First-principles data

Compound  Space group  System  Functional  Remark  Result  measured
orthorhombic Ni5Al  Cmmm, No. 65  [001] axis strained uniaxially by -4.5%  DFT-PBEsol  -  density of states N(E) averaged over approximately EF ± 0.2 eV 1.134 states/eV per atom; DOS spin polarization near EF -41.54 %; largest atomic spin magnetic moment 0.299 μ_B; energy relative to the unstrained structure 8.837 meV per atom; uniaxial stress (tension positive) -5.435 GPa  -
SrSiP  P4/nmm  -  DFT-PBEsol  -  density of states N(E) averaged over approximately EF ± 0.2 eV 0.295 states/eV per atom  -
cubic NiSi2 (nickel disilicide)  Fm-3m, No. 225  under biaxial strain of +1.2% in the (111) plane  GAM  -  density of states N(E) averaged over approximately EF ± 0.2 eV 0.303 states/eV per atom; mean carrier speed at the Fermi energy 6.618 10⁵ m/s; isotropically averaged Drude plasma energy 5.611 eV; Drude ħω_p (ab-plane component) 5.676 eV; bare c-axis plasma frequency ωp,c 5.480 eV; direction-averaged ρλ 12.17 10⁻¹⁶ Ω m²  unstrained NiSi2 (Fm-3m): plasma energy = 4.6 eV (Drude fit to optical constants); unstrained NiSi2 (Fm-3m): plasma energy = 4.6 eV
tetragonal NbCo4Al5  P4/mmm, No. 123  -  DFT (LDA)  -  density of states N(E) averaged over approximately EF ± 0.2 eV 0.534 states/eV per atom  -
trigonal GeSiCSn  P3m1, No. 156  pressurized to 10 GPa  MS-B86bl  -  density of states N(E) averaged over approximately EF ± 0.2 eV 0.033 states/eV per atom  -
hexagonal Ti2Al  P-62m, No. 189  -  DFT (LDA)  -  density of states N(E) averaged over approximately EF ± 0.2 eV 0.753 states/eV per atom  -
cubic IrCo7  Fm-3m, No. 225  -  rMS-RPBEl  -  density of states N(E) averaged over approximately EF ± 0.2 eV 0.756 states/eV per atom; DOS spin polarization near EF -49.45 %; largest atomic spin magnetic moment 1.929 μ_B  -
Mo (molybdenum)  -  under biaxial strain of +1.6% in the (110) plane  TASK  -  density of states N(E) averaged over approximately EF ± 0.2 eV 0.557 states/eV per atom; mean carrier speed at the Fermi energy 8.554 10⁵ m/s  -
Ga2Al2N3P  P3m1  +1.6% uniaxial strain along [1-100]  MGGAC  -  density of states N(E) averaged over approximately EF ± 0.2 eV 0.031 states/eV per atom  -
hexagonal CoPd5  P-62m, No. 189  under biaxial strain of +2.25% in the (10-10) plane  MS-B86bl  doubtful: the cells may be in different spin or electronic states, so their differences needn't come from the stated change  density of states N(E) averaged over approximately EF ± 0.2 eV 1.345 states/eV per atom; DOS spin polarization near EF -65.47 %; largest atomic spin magnetic moment 2.311 μ_B  -
orthorhombic Ca2Ag3  Immm, No. 71  -  DFT-HSE06  -  density of states N(E) averaged over approximately EF ± 0.2 eV 0.422 states/eV per atom  -
orthorhombic Y2Cu2Zn  Immm, No. 71  -  DFT-PBEsol  -  density of states N(E) averaged over approximately EF ± 0.2 eV 0.844 states/eV per atom; polycrystalline shear modulus in the Voigt-Reuss-Hill approximation 25.61 GPa; E_Hill 69.60 GPa; isotropically averaged Drude plasma energy 3.954 eV; direction-averaged ρλ 12.03 10⁻¹⁶ Ω m²; νH 0.359  -
tetragonal TaCo2Ni  P4/mmm, No. 123  -  r2SCAN-L  -  density of states N(E) averaged over approximately EF ± 0.2 eV 0.387 states/eV per atom; mean carrier speed at the Fermi energy 2.877 10⁵ m/s; DOS spin polarization near EF -82.17 %; largest atomic spin magnetic moment 0.516 μ_B  -
tetragonal ReAg8  I4/mmm, No. 139  using the RePt8 cell parameters  HSEsol  -  density of states N(E) averaged over approximately EF ± 0.2 eV 0.336 states/eV per atom; DOS spin polarization near EF -37.95 %; largest atomic spin magnetic moment 2.489 μ_B  -
CuSn3O4  Amm2  -  rVV10  -  density of states N(E) averaged over approximately EF ± 0.2 eV 0.204 states/eV per atom; polycrystalline shear modulus in the Voigt-Reuss-Hill approximation 21.18 GPa; E_Hill 52.98 GPa; νH 0.251  -
tetragonal AgPt5  P4/mmm, No. 123  -  DFT-r2SCAN  -  density of states N(E) averaged over approximately EF ± 0.2 eV 1.335 states/eV per atom; isotropically averaged Drude plasma energy 6.084 eV; Drude ħω_p (ab-plane component) 6.783 eV; bare c-axis plasma frequency ωp,c 4.361 eV; direction-averaged ρλ 6.614 10⁻¹⁶ Ω m²; (ρλ)_ab 5.172 10⁻¹⁶ Ω m²  -
tetragonal Zr2Ti2GeSi  P4mm, No. 99  under biaxial strain of +2% in the (001) plane  DFT-PBEsol  -  density of states N(E) averaged over approximately EF ± 0.2 eV 0.893 states/eV per atom; energy relative to the unstrained structure 11.49 meV per atom; direction-averaged in-plane stress σip (positive for tension) 5.048 GPa  -
rhombohedral Ti3Mo4  R-3m, No. 166  -  DFT (LDA)  -  density of states N(E) averaged over approximately EF ± 0.2 eV 1.221 states/eV per atom  -
hexagonal TiIrGe  P-6m2, No. 187  -  TPSS  -  density of states N(E) averaged over approximately EF ± 0.2 eV 0.650 states/eV per atom; mean carrier speed at the Fermi energy 4.378 10⁵ m/s  -
orthorhombic AgSn2Te3  Immm, No. 71  ε = +3% along [010], all other strain components zero  DFT-PBEsol  -  density of states N(E) averaged over approximately EF ± 0.2 eV 0.391 states/eV per atom; energy relative to the unstrained structure 8.158 meV per atom; uniaxial stress (tension positive) 2.894 GPa  -
Nb2W2TiC5  P3m1  -  rSCAN  -  density of states N(E) averaged over approximately EF ± 0.2 eV 0.455 states/eV per atom  -
tetragonal MgCdPt2In2  P-4m2, No. 115  under biaxial strain of +1% in the (001) plane  DFT-r2SCAN  -  density of states N(E) averaged over approximately EF ± 0.2 eV 0.399 states/eV per atom; direction-averaged in-plane stress σip (positive for tension) 1.172 GPa  -
rhombohedral MoPd3  R-3m, No. 166  strained +2.25% in shear between [1-100] and [11-20]  r2SCAN+rVV10  -  density of states N(E) averaged over approximately EF ± 0.2 eV 0.953 states/eV per atom; mean carrier speed at the Fermi energy 4.188 10⁵ m/s; energy relative to the unstrained structure 1.246 meV per atom; shearing stress (τ) 0.972 GPa  -
tetragonal Co5Al4Ge  P4/mmm, No. 123  -  DFT-r2SCAN  -  density of states N(E) averaged over approximately EF ± 0.2 eV 0.338 states/eV per atom; DOS spin polarization near EF 32.99 %; polycrystalline shear modulus in the Voigt-Reuss-Hill approximation 99.72 GPa; E_Hill 253.4 GPa; elastic modulus C11 259.6 GPa; elastic modulus C12 142.0 GPa  -